Calculated properties

compound	symmetry	case	functional	result	experiment
monoclinic InPd	C2/m	-	r²SCAN	density 9.84 g/cm³; energy above competing phases 3 meV/atom; cohesive energy 3.82 eV/atom; states at Fermi level 0.34 per eV per atom	-
orthorhombic tin monotelluride	Pnma	-	rev-vdW-DF2	volume 32.2 Å³/atom	SnTe (Fm-3m): volume 31.45 Å³/atom (diffraction)
MgMn4N5	R-3m	-	r²SCAN	volume 9.2 Å³/atom	-
triclinic Nb12Sn7O44	P-1	-	PBE0	calculated band gap 5.04 eV	-
Ba2CaIrO6	Fm-3m	-	r²SCAN	shear modulus 66 GPa; Young's modulus 168 GPa	-
trigonal Sn4Pt3Ir	P-3m1	(11-20) surface	r²SCAN	surface energy 1.27 J/m2	-
tetragonal AlFe2B2	P4/mbm	-	r²SCAN	energy of formation -0.31 eV/atom	-
tetragonal AlMn2	I4/mmm	-	r²SCAN	shear modulus 76 GPa; Young's modulus 177 GPa	-